With GGA-PBEsol, we obtain for a neutral Ge vacancy (site 5 of 6) in Ge3Si (space group P3m1) (32-atom cell, Ge-rich) (remark: doubtful) a defect formation enthalpy ΔH$_f$ of 2.18 eV.
Calculations on the (110) surface plane of GaAs (film thickness 6.1 Å) with r²SCAN yield an IP of 5.26 eV. Experiment gives it an ionisation energy of 5.47 eV (single crystal, (110) face, cleaved surface, photoelectric yield spectra).
With GGA-PBEsol, we obtain for the (11$\bar{2}$0) surface plane of NaLi$_5$P$_2$ (space group P3m1, no. 156) (film thickness 8.6 Å) a surface energy of 0.66 J m-2.
With GGA-PBEsol, we obtain for a film, in (110) orientation, of NiFe (t ≈ 10 Å, outermost Fe atoms replaced with Ru) an E$_{vac}$ − E$_F$ of 4.95 eV.
With PBE+D3(BJ), we obtain for the (110) surface of LiZnP (space group F-43m) (14.2 Å film) an EA of 2.99 eV.
With LDA, we obtain for Li substituting for Cu in MoIrCuAl6 (space group Cm) (1 in 4) a ΔE$_{sub}$ of 1.15 eV.
Calculations on TaW (space group Cmmm, no. 65) with GGA-PBE yield a cell volume per atom of 17.0 Å^3/atom.
With GGA-PBE, we obtain for the (110) surface of FeCu3 (space group P4/mmm) (3.6 Å film) a net magnetization of 0.74 μ_B/atom.
With SevenNet-0 (machine-learned potential), we obtain for HfRuB (space group P$\bar{6}$2m, no. 189) (remark: doubtful: it relaxed to a cell whose proportions differ from the given one's by over 8%) a cell volume per atom of 13.1 Å^3/atom.
Calculations on the (11$\bar{2}$0) surface plane of Cs$_2$O (space group R$\bar{3}$m, no. 166) (film thickness 10.7 Å) with GGA-PBE yield a mean nearest-neighbour distance of 2.700 Å, a slab thickness between the outermost nuclei of 8.830 Å and a shortest nearest-neighbor distance of 2.577 Å.
Calculations on the (100) surface plane of SnGeO$_4$ (space group I$\bar{4}$m2, no. 119) (film thickness 3.9 Å) with RPBE yield a calculated energy band gap of 2.39 eV.
Calculations on the (010) surface plane of KLaC$_2$O$_6$ (space group Cm, no. 8) (film thickness 7.8 Å) with GGA-PBEsol yield a surface energy of 0.33 J m-2.
Calculations on a neutral W-site vacancy (V$_\text{W}$) (site 1 of 2) in W$_3$MoSi$_8$ (space group C2/m, no. 12) (36-atom supercell) with r²SCAN yield an average DOS within approximately ±0.4 eV of the Fermi level of 0.090 states/eV per atom.
With GGA-PBEsol, we obtain for a neutral W interstitial in W (space group Im-3m) (32-atom cell) a largest host-atom relaxation distance of 0.542 Å.
Calculations on PbSi$_5$C$_6$ (space group P31m, no. 157) with HSE06@PBE yield a calculated minimum direct band gap of 3.487 eV.
Calculations on a neutral Hf vacancy in HfTa2ZrSi4 (space group Pmm2) (32-atom cell, from the pure elements) with LDA yield a defect formation enthalpy ΔH$_f$ of 2.70 eV.
With GGA-PBEsol, we obtain for the (11$\bar{2}$0) surface plane of InGaAsSb (space group P3m1, no. 156) (film thickness 6.4 Å) an IP of 4.92 eV.
With r²SCAN, we obtain for LiAlSi (space group P4/nmm, no. 129) an average DOS within approximately ±0.4 eV of the Fermi level of 0.123 states/eV per atom.
Calculations on a sheet of 1T-HfS2 (space group P-3m1) (5 layers) with PBE+D3(BJ) yield a mean nearest-neighbour distance of 2.537 Å, a thickness t measured between outermost atomic centres of 25.93 Å and an average interlayer spacing of 5.754 Å.
With GGA-PBE, we obtain for a neutral N vacancy (site 1 of 3) in ZrTiNbN3 (space group Imm2) (30-atom cell) an average DOS within approximately ±0.4 eV of the Fermi level of 0.430 states/eV per atom.
With PET-OMat-S (machine-learned potential), we obtain for In$_2$GaAl$_3$SbAs$_5$ (space group Cm, no. 8) an E$_f$ of -0.31 eV atom⁻¹.
Calculations on FeMo$_2$Ni$_2$ (space group C2/m, no. 12) with PET-OMat-S (machine-learned potential) (remark: not the ground state) yield a polycrystalline shear wave velocity of 2.852 km s⁻¹ and a θ$_D$ from elastic constants of 408.1 K.
With r²SCAN, we obtain for the (11$\bar{2}$0) surface plane of B$_2$NP (space group R3m, no. 160) (film thickness 13.0 Å) an IP of 4.66 eV.
With LDA, we obtain for PtZnSi2 (space group P-3m1) a cell volume per atom of 16.0 Å^3/atom.
Calculations on a 2D form of WSeS (space group C2/m, no. 12) (1-layer slab) with PBE+D3(BJ) yield an IP of 5.31 eV.
Calculations on the (001) surface plane of gamma-LiAlO$_2$ (film thickness 11.0 Å) with revTPSS yield an IP of 6.32 eV.
With r2SCAN+D4, we obtain for α-CdSO4 (remark: doubtful: it includes the strain energy of another functional's geometry) an E$_f$ of -1.58 eV atom⁻¹. As measured, CdSO4 (Pmn21) has a formation enthalpy of -933.2 kJ/mol (powder, standard thermochemical table).
Calculations on the (10-11) surface of Au4Cu (space group R-3m) (5.0 Å film) with SevenNet-l3i5 (machine-learned potential) yield a surface energy of 0.91 J m-2. In the lab, Cu0.2Au0.8 (alloy) shows a mean surface energy of 1.14 J/m² (1123 K).
With GGA-PBE, we obtain for Ti$_2$SiGe (space group Cmmm, no. 65) an E$_f$ of -0.49 eV atom⁻¹.
With GGA-PBEsol, we obtain for NaLiTaNbO$_6$ (space group C2, no. 5) a cell volume per atom of 12.9 Å^3/atom.
Calculations on a film, in (100) orientation, of Fe$_2$Ni$_3$ (~7 Å thick ({211} of the parent cubic lattice), outermost Fe replaced by Pt) with GGA-PBE yield an E$_{vac}$ − E$_F$ of 5.13 eV.
With GGA-PBE, we obtain for hcp Co (space group P63/mmc) (remark: doubtful) a ⟨v$_F$⟩ of 3.489 10⁵ m/s.